Calculated properties

calcium cobalt arsenide (CaCo4As3) in P4/mmm, tetragonal by r2SCAN -> total magnetic moment per atom 0.00 μ_B/atom
lanthanum gallium chloride (La3Ga4Cl) in I4/mcm, tetragonal by r2SCAN -> average volume per atom 24.0 Å³/atom [lab value: volume 23.85 Å³/atom (293 K, diffraction)]
La2Ga2VO7F in P4bm, tetragonal by r²SCAN+U -> total magnetic moment per atom 0.00 μ_B/atom
A15 Mo3Al in Pm-3n, cubic by PBE -> total magnetic moment per atom 0.00 μ_B/atom
KCuF4 in Cmcm by r2SCAN -> ρ 3.44 g/cc, formation energy ΔEcp relative to the most competing phases -17 meV/atom, cohesive energy Ec 3.58 eV atom⁻¹
InNbS2 in P-6m2 by r²SCAN+rVV10 -> relative mass loss Δm/m0 for the first S removal step 5.9 %
BaHg3Se4 in I222 by r²SCAN+rVV10 -> average volume per atom 29.3 Å³/atom
Li2SrGeS4 in I-42m, tetragonal by PBE -> bulk modulus B 41 GPa
lithium nitride (LiN) in Immm, orthorhombic by r2SCAN -> ρ 2.02 g/cc, formation energy ΔEcp relative to the most competing phases -70 meV/atom, cohesive energy Ec 3.56 eV atom⁻¹, DOS at the Fermi level 0.15 per eV per atom
intermetallic Cs5Au3Sn2 in P-4, tetragonal by r2SCAN -> ρ 5.11 g/cc, formation energy ΔEcp relative to the most competing phases 63 meV/atom, cohesive energy Ec 2.34 eV atom⁻¹
tungsten rhenium boride (W2ReB) in Pnma, orthorhombic by r2SCAN -> average volume per atom 13.0 Å³/atom
thallium iron oxide (TlFeO3) in Pnma, orthorhombic by r2SCAN -> total magnetic moment per atom 0.00 μ_B/atom